Simulation summary

compound, symmetry, case, functional, remark, result, experimental value
ordered Si0.75Ge0.25O2, "Pmmm, no. 47", [100] axis strained uniaxially by +1.5%, LDA, -, hole effective mass (harmonic mean over directions) 1.232 m₀, -
CdCl2-type NiCl2, -, -, r2SCAN+rVV10, -, volume 19.5 Å³ per atom, volume = 20.31 Å³/atom (diffraction)
In6Se5S, -, "sheet, -1% uniaxial strain along a shortest lattice vector", r2SCAN, -, electron band mass 0.21 m₀, -
InGaZnO4, R3m, -1.2% biaxial strain in the (0001) plane, PBEsol, -, strain perpendicular to the (0001) plane 1.154 %, -
BiNaO2, "C2/c, no. 15", -, MACE-MPA-0 (machine-learned potential), -, volume 16.0 Å³ per atom, volume = 15.60 Å³/atom (diffraction)
alpha-LiH2N, -, "(110) biaxial strain, ε = -3%", PBEsol, doubtful, hole effective mass (harmonic mean over directions) 4.126 m₀, -
AlB4N3As2, Cm, at 3 GPa, HSE06@PBE, -, computed band gap 0.70 eV, -
ordered Ga0.5In0.5N, "Cmmm, no. 65", -, PBEsol, -, volume 11.0 Å³ per atom, -